Computed values

## SiSe$_{2}$ (space group I$\bar{4}$2d), same cell size and shape as GeSe$_{2}$
PBE results
remark: doubtful
mean electron mass: 0.65 electron masses

## Li$_{2}$SbNbO$_{6}$ (space group R$\bar{3}$)
r²SCAN results
hole mass (harmonic mean over directions): 2.125 m_e

## AlInO$_{3}$ (space group P6$_{3}$/mmc), (0001) in-plane biaxial strain of +0.5%
PBEsol results
static permittivity: 10

## Ti$_{2}$PbBaO$_{6}$ (space group Pmm2), same cell size and shape as BaPbZr$_{2}$O$_{6}$
HSE06 results
calculated smallest direct gap: 3.227 eV

## Ru$_{3}$YSi$_{2}$ (space group P6/mmm), (11$\bar{2}$0) in-plane biaxial strain of -1%
PBEsol results
density of states within about 0.2 eV of the Fermi level: 0.885 states/eV per atom
energy relative to the unstrained cell: 3.326 meV/atom
mean in-plane stress, positive in tension: -3.520 GPa

## rock-salt CrN (space group Fm-3m)
PBE results
remark: not the ground state; doubtful
volume: 9 Å³ per atom
measured: volume = 8.92 Å³/atom (diffraction)

## CsCl-type RhFe
PBEsol results
density of states within about 0.2 eV of the Fermi level: 1.010 states/eV per atom
mean Fermi velocity: 3.034 10⁵ m/s
spin polarisation near the Fermi level: -75.41 %
shear modulus (Hill average): 85.83 GPa
Young's modulus (Hill average): 228.4 GPa
elastic constant C11: 289.8 GPa
measured: Young's modulus = 170 GPa (measured Young's modulus)

## GaInN$_{2}$ (space group R3m)
PBE+D3(BJ) results
remark: without LO-TO splitting
top optical phonon: 632 cm⁻¹

## Bi2O2S (space group R3m)
rev-vdW-DF2 results
density: 8.287 g/cm³
mean distance to the nearest neighbour: 2.490 Å
lattice constant a: 3.765 Å
lattice constant c: 23.60 Å
mean distance from the S site to its 3 nearest neighbours: 2.712 Å

## L12 PtAu3 (space group Pm-3m), +1% uniaxial strain along [111]
r²SCAN results
remark: doubtful: the k-mesh, or the interpolation on it, may be too coarse
density of states within about 0.2 eV of the Fermi level: 0.428 states/eV per atom
mean Fermi velocity: 7.240 10⁵ m/s

## NbTa$_{2}$Si$_{6}$ (space group C222)
PBEsol results
density of states within about 0.2 eV of the Fermi level: 0.349 states/eV per atom

## PbGe$_{5}$C$_{6}$ (space group P3m1)
GFN1-xTB (tight binding) results
elastic constant C13: 69.09 GPa
elastic constant C33: 328.0 GPa
elastic constant C44: 79.40 GPa
Poisson's ratio (Hill average): 0.240
longitudinal speed of sound in a polycrystal: 6.414 km/s
transverse speed of sound in a polycrystal: 3.753 km/s